We ran MACE-MPA-0 (machine-learned potential) on tetragonal Sc$_2$NiTl intermetallic (space group P4/mmm) and found that its bulk modulus is 76 GPa. When orthorhombic InVO$_4$ (indium vanadium oxide) (space group Cmcm) ((100) biaxial strain, ε = -1.5%) is calculated with PET-MAD-S 1.6+D3(BJ) (machine-learned potential), the volume is 13 Å³/atom. Experiment gives unstrained InVO4 (Cmcm) a volume of 13.53 Å³/atom (diffraction). When Mg3Ti4Al (space group P4/mmm) is calculated with DFT (r2SCAN), the volume is 18 Å³/atom. When trigonal WPtS$_3$Se (space group P3m1) is calculated with r2SCAN+rVV10, the volume is 19 Å³/atom. When cubic LiPtGa$_2$ intermetallic (space group Fm$\bar{3}$m) is calculated with PET-OMAD-S (machine-learned potential), the shear modulus (Hill average) is 21.73 GPa, the Young's modulus (Hill average) is 61.20 GPa, the elastic constant C11 is 113.0 GPa, the elastic constant C12 is 110.2 GPa, the elastic constant C44 is 65.64 GPa and the Poisson's ratio (Hill average) is 0.408. When rhombohedral ordered In$_{0.5}$Al$_{0.5}$P$_{0.25}$As$_{0.75}$ (space group R3m) is calculated with r2SCAN+D3(BJ)+SOC (remark: doubtful: it includes the strain energy of another functional's geometry), the formation energy is -0.5 eV/atom. We ran MACE-MPA-0 (machine-learned potential) on RbK4CuO2Te (space group P4/mmm, #123) and found that its lowest optical phonon at the zone centre (negative if imaginary) is 53.81 cm⁻¹. We ran HISS on Ga3Al2N4Sb (space group R3m) and found that its computed band gap is 0.0 eV. When GaBr2I (space group P-1) (at 8 GPa) is calculated with DD-r2SCANH, the computed smallest direct gap is 4.090 eV. We ran HSE03 on tetragonal BaZnSnSi$_2$ (barium zinc tin silicide) (space group I$\bar{4}$m2) (cell parameters taken from BaZnAlSi$_2$) and found that its density of states within about 0.2 eV of the Fermi level is 0.462 states/eV per atom. When triclinic Ti$_3$PtS$_4$Se$_2$Te$_2$ (space group P1) (cell parameters taken from Sn$_3$PtS$_4$Se$_2$Te$_2$) is calculated with B3PW91 (remark: doubtful: a control may not isolate what it is meant to, or may not be quite as described), the computed band gap is 1.4 eV. We ran DFT (r2SCAN) on tetragonal Ag$_{10}$CoNi intermetallic (space group I4/mmm) (remark: without LO-TO splitting) and found that its highest zone-center phonon frequency is 209 cm-1. We ran DFT (PBEsol) on Ba2Sr2P2O (space group I4/mmm) and found that its formation energy is -1.6 eV/atom. When BCl2CsO3Zn2 (space group R32, No. 155) (-1.5% (0001) biaxial strain, out-of-plane dimension fixed) is calculated with DFT (PBEsol), the energy relative to the unstrained cell is 4.145 meV/atom and the mean in-plane stress, positive in tension is -1.998 GPa. We ran rev-vdW-DF2 on orthorhombic AuS$_2$I (space group C222$_1$) and found that its formation energy is -0.2 eV/atom. We ran GW (G0W0 from r2SCAN) on trigonal Ga$_3$Al$_2$BN$_6$ (space group P3m1) and found that its computed band gap is 4.2 eV. We ran hybrid DFT (HSE06) on A15 Mo$_3$Sn (space group Pm$\bar{3}$n) ((001) biaxial strain, ε = -2%) and found that its density of states within about 0.2 eV of the Fermi level is 0.456 states/eV per atom, its energy relative to the unstrained cell is 21.41 meV/atom and its mean in-plane stress, positive in tension is -10.79 GPa. When orthorhombic W$_2$CuPt intermetallic (space group Pmmm) is calculated with r2SCAN+rVV10, the formation energy is 0.1 eV/atom. When cubic Y$_2$CuAu intermetallic (space group Fm$\bar{3}$m) is calculated with SCAN, the formation energy is -0.7 eV/atom. We ran DFT-LDA on tetragonal Cr$_2$PtAu$_5$ intermetallic (space group I4/mmm) (remark: doubtful: it includes the strain energy of another functional's geometry) and found that its formation energy is 0.1 eV/atom. When rhombohedral CsSbBr$_6$ (space group R$\bar{3}$) (cell parameters taken from CsSbCl$_6$) is calculated with rSCAN, the computed smallest direct gap is 1.375 eV. When orthorhombic Cu2GeSe3 (space group Imm2) is calculated with HSE12s+SOC, the volume is 22 Å³/atom. When Cu2GeSe3 (Cc) is measured, the volume is 21.48 Å³/atom (293 K, diffraction). We ran hybrid DFT (HSE06) on hexagonal Mg$_3$Y$_3$ZnSi$_2$ (magnesium yttrium zinc silicide) (space group P$\bar{6}$2m) and found that its computed band gap is 0.0 eV. We ran DFT (PBEsol) on monoclinic Sc$_4$TiVCo$_6$ intermetallic (space group C2/m) and found that its bulk modulus is 139 GPa. We ran hybrid DFT (HSE06) on tetragonal ZrIr$_2$Ni intermetallic (space group P4/mmm) and found that its bulk modulus is 258 GPa. When Mo6PtGa (space group Pm-3) is calculated with DFT-LDA, the volume is 15 Å³/atom. When ZrGeC2 (space group P3m1) is calculated with DFT (PBEsol), the mean electron effective mass is 0.51 m_e. We ran r2SCAN+D4 on tetragonal BeZnCd$_2$Se$_4$ (beryllium zinc cadmium selenide) (space group P$\bar{4}$2m) (remark: doubtful: the cell and its end members may not have kept one structure) and found that its energy of mixing from BeZn3Se4 and BeCd3Se4 in the P-43m structure is 12.60 meV/atom. We ran r2SCAN0 on In2AlBAs4 (space group Amm2) and found that its volume is 23 Å³/atom. We ran hybrid DFT (HSE06) on tetragonal Ti$_3$Nb$_3$C$_4$N$_2$ (space group P4mm) and found that its volume is 10 Å³/atom. We ran DFT (PBEsol) on orthorhombic SrMg$_3$O$_4$ (strontium magnesium oxide) (space group Cmmm) and found that its formation energy is -2.6 eV/atom. When HgCuSTe (space group R3m) is calculated with DFT (PBEsol), the formation energy is -0.1 eV/atom.